[DFT (LDA)] HfSnTe3S in Pm, neutral Te vacancy (site 3 of 3), 24-atom cell, from the pure elements (remark: doubtful: it includes the strain energy of another functional's geometry): formation enthalpy = 0.81 eV
[DFT-PBE] monoclinic Hf2ZrC3 (hafnium zirconium carbide) in P2/m, B atom occupying a C lattice site (BC) (site 1 of 4), x_B = 16.7%: electronic DOS in a window of about ±0.4 eV centered on the Fermi energy = 0.222 states/eV per atom
[r2SCAN+rVV10] rhombohedral GaFe3O6 (gallium iron oxide) in R3 (remark: doubtful: it includes the strain energy of another functional's geometry): ΔEf = -1.62 eV/atom
[PBE+D3(BJ)] orthorhombic Ca6SiGeO2 in Imm2 (remark: doubtful: it includes the strain energy of another functional's geometry): mixing energy relative to Ca3GeO and Ca3SiO in the Imma structure = 0.361 meV atom⁻¹
[DFT-PBE] β-Ge3N4, (0001) surface, 7.7 Å thick film: calculated Eg = 0.85 eV
[DFT (LDA)] orthorhombic Ba2HfZrSO5 in Imma: calculated Eg = 2.25 eV
[SevenNet-l3i5 (machine-learned potential)] monoclinic Hf2Si3GeN8 in Cm: ΔEf = -0.84 eV/atom
[SevenNet-l3i5 (machine-learned potential)] tetragonal PaBr4 (protactinium bromide) in I4_1/amd, (101) surface, 5.9 Å thick film: E_surf = -0.03 J m-2
[PET-OMat-S (machine-learned potential)] CaZn3Pd2 in Cmmm: polycrystalline transverse sound velocity = 2.325 km s⁻¹, Debye temperature from elastic constants = 295.8 K
[PET-MAD-S 1.6 (machine-learned potential)] WSeS in P-3m1, neutral Se vacancy (site 2 of 2), 36-atom cell, from the pure elements (remark: doubtful: it includes the strain energy of another functional's geometry): formation enthalpy = 2.75 eV
[SevenNet-l3i5 (machine-learned potential)] tetragonal intermetallic Co2GaAl in P4/mmm, (110) surface, 8.1 Å thick film: E_surf = 1.55 J m-2
[DFT-PBE] ZrSnSe4 in Imma: ΔEf = -0.78 eV/atom
[DFT-PBEsol] chalcopyrite AgGaSe2: average volume per atom = 24.3 Å³/atom; vs measured: volume 24.26 Å³/atom (diffraction)
[PET-OMAD-S+D3(BJ) (machine-learned potential)] monoclinic Zn3GaAlN4 (zinc gallium aluminum nitride) in Cc: GH = 27.73 GPa, E_Hill = 76.24 GPa, Poisson's ratio (Voigt–Reuss–Hill average) = 0.374, polycrystalline P-wave velocity = 5.452 km s⁻¹, polycrystalline transverse sound velocity = 2.442 km s⁻¹, Debye temperature from elastic constants = 341.6 K
[PET-OMat-S+D3(BJ) (machine-learned potential)] trigonal Mg3Sn2SiN6 in P31m: average volume per atom = 12.8 Å³/atom
[DFT-PBEsol] Sc2In in P63/mmc: a-axis lattice constant = 4.988 Å, lattice parameter c = 6.195 Å, volumetric mass density = 5.094 g/cc, mean nearest-neighbour distance = 2.952 Å, smallest interatomic separation = 2.880 Å; vs measured: a = 5.05, c = 6.3 Å (powder)
[DFT-PBEsol] monoclinic TiSiO4 in P2/c: smallest interatomic separation = 1.784 Å
[HSE06@PBE] α-GeSe, two-dimensional (2D) nanosheet, N = 3 layers: electron affinity (EA) = 3.42 eV; vs measured: GeSe (Pnma): electron affinity 4.27 eV (ionisation energy less the band gap)
[DFT-HSE06] trigonal CdSiNSb in P3m1, (11-20) surface, 3.9 Å thick film: E_vac − E_VBM = 5.46 eV
[RPBE] rhombohedral ZrTiN2 (zirconium titanium nitride) in R-3m, (10-10) surface, 3.6 Å thick film (remark: doubtful: it includes the strain energy of another functional's geometry): E_surf = 2.45 J m-2
[DFT-PBEsol] InSb (indium antimonide), (110) surface, 13.8 Å thick film: E_vac − E_VBM = 4.53 eV; vs measured: ionisation energy 4.77 eV (single crystal, (110) face, 300 K, p-type, 5e14 cm-3, photoelectric emission)
[DFT-HSE06] cubic perovskite RbCaF3: calculated largest spacing between adjacent energy levels near the Fermi level = 8.691 eV, calculated HOMO-LUMO gap = 8.691 eV; vs measured: band gap 10.8 eV (perovskite, impurity luminescence excitation spectrum)
[DFT-PBEsol] monoclinic GaScSb2SeTe5 in Pm: calculated Eg = 0.41 eV
[DFT-r2SCAN] orthorhombic GeSiO4 in Cmmm, (010) surface, 9.2 Å thick film: electron affinity (EA) = 5.16 eV
[PBE+D3(BJ)] La2Cl3Br3 in Pm (remark: doubtful: it includes the strain energy of another functional's geometry): ΔEf = -2.49 eV/atom
[DFT-r2SCAN] rhombohedral YInAlGaO6 in R3: calculated Eg = 3.69 eV
[GFN1-xTB (tight binding)] rhombohedral MoSi7C8 in R3m, N atom occupying a C lattice site (NC) (site 1 of 8), x_N = 12.5%: electronic DOS in a window of about ±0.4 eV centered on the Fermi energy = 0.199 states/eV per atom
[PBE+D4] zinc-blende CdSe, (110) surface, 8.7 Å thick film: E_surf = 0.44 J m-2
[DFT-r2SCAN] cubic CsI (cesium iodide) in Fm-3m, neutral Cs vacancy (VCs), 32-atom supercell, Cs-rich conditions (remark: doubtful: it includes the strain energy of another functional's geometry): formation enthalpy = 4.89 eV
[PBEsol+D3] In2SbBi in P4mm, sheet, 2 layers: workfunction = 4.56 eV
[DFT (LDA)] cubic GaSb (gallium antimonide) in Pa-3, (001) surface, 3.8 Å thick film: calculated minimum direct energy gap = 1.411 eV; vs measured: bulk GaSb (cubic, F-43m): band gap 0.72 eV (300 K)
[PBE+D3] Al, (111) film, about 12 Å thick, with Sn for the outermost Al: workfunction = 3.86 eV